DFT results

| formula | space group | case | lab value | theory | remark | result |
|---|---|---|---|---|---|---|
| CsNdO2 | R-3m, rhombohedral | - | - | r2SCAN meta-GGA | - | maximum local spin moment 2.917 Bohr magnetons |
| VWO5 | P4/n | - | - | r2SCAN+D3(BJ)-ATM | - | maximum local spin moment 0.746 Bohr magnetons |
| Mg3Mn3Se4Te2 | P3m1, trigonal | +1% biaxial strain in the (0001) plane | - | DFT (PBEsol) | not the ground state | maximum local spin moment 4.366 Bohr magnetons; strain energy Es 1.162 meV per atom; ⟨σ∥⟩ (tension positive) 0.685 GPa |
| F6NiRh | R-3, rhombohedral | - | - | sX-LDA | - | maximum local spin moment 1.847 Bohr magnetons |
| AlB2-type B2Mn | P6/mmm, hexagonal | +3.38% shear strain between [0001] and [11-20] | unstrained B2Mn (P6/mmm): ordered moment = 2.6 μB (powder, for Mn, neutron diffraction) | HSE06 hybrid DFT | doubtful: the result may have an error that comes from the set-up or the analysis | maximum local spin moment 3.600 Bohr magnetons |
| MnGa2Se4 | I-4 | -3.6% biaxial strain in the (001) plane, other dimensions held | unstrained MnGa2Se4 (I-4): ordered moment = 4.8 μB (for Mn, neutron powder diffraction at 4.2 and 3 K) | HSE06 hybrid DFT | - | maximum local spin moment 4.496 Bohr magnetons; strain energy Es 16.98 meV per atom; ⟨σ∥⟩ (tension positive) -3.203 GPa |
| F6MnTi | Fm-3m, cubic | -2% uniaxial strain along [111] | - | PBEsol+U | - | maximum local spin moment 4.245 Bohr magnetons; strain energy Es 0.422 meV per atom; applied uniaxial stress (σ > 0 for tension) -0.440 GPa |
| NbCoPb | F-43m | on the lattice of NbIrPb | - | DFT-LDA | - | maximum local spin moment 0.000 Bohr magnetons |
| GdAgTe2 | P-421m | - | - | PBEsol+SOC | - | maximum local spin moment 6.699 Bohr magnetons; maximum magnitude of the site-projected orbital moment 0.088 Bohr magnetons |
| CdMn2O6Ti | R3, rhombohedral | on the lattice of CdMn2SnO6 | - | HSE06 hybrid DFT | - | maximum local spin moment 4.393 Bohr magnetons |
| CaMnBr4Cl2 | C2 | - | - | TASK | - | maximum local spin moment 3.542 Bohr magnetons |
| Cr2MnO6Sn | R3, rhombohedral | - | - | AM05 | - | maximum local spin moment 4.316 Bohr magnetons |